Calculated properties

Task: estimate the r2SCAN result for Al₂TaO₅ (space group No. 14).
Answer: calculated band gap 0.53 eV

Q: What does r2SCAN+U+rVV10 give for CoThCl₆ (space group No. 132)?
A: The calculated band gap is 3.22 eV.

Q: What does r2SCAN+rVV10 give for YCu₅S₄ (space group No. 2)?
A: The calculated band gap is 1.11 eV.

Q: What does r2SCAN+rVV10 give for ScC3Bi4 (space group P4/mmm)?
A: The calculated band gap is 0.00 eV.

Q: What does HSE06 give for bismuth oxide (Bi₂O₃) (space group No. 8)?
A: The calculated band gap is 2.54 eV.
In the lab, Bi2O3 (phase not stated) shows a band gap of 2.8 eV (n-type electrode).

Q: What does r2SCAN give for LaAu₂InO₄ (space group No. 2) (no spin)?
A: The calculated band gap is 0.00 eV.

Q: What does HSE06 give for Sb(BF₄)F₄ (space group No. 63)?
A: The calculated band gap is 7.03 eV.

Task: estimate the HSE06 result for BaMn2N2 (space group I4/mmm).
Answer: calculated band gap 1.31 eV

Task: estimate the HSE06 result for tellurium dioxide (TeO₂) (space group No. 62).
Answer: calculated band gap 4.25 eV
Measurements on TeO2 (α, P41212) find an optical gap of 3.75 eV.

Q: What does HSE06 give for SrCa₂In₂N₄ (space group No. 12)?
A: The calculated band gap is 1.22 eV.

Q: What does HSE06 give for HgZnAs₄ (space group No. 7)?
A: The calculated band gap is 1.26 eV.

Q: What does r2SCAN+rVV10 give for CdI2-type platinum dioxide?
A: The calculated band gap is 1.67 eV.
Experimentally, PtO2 (P-3m1) has a band gap of 1.3 eV (film, optical).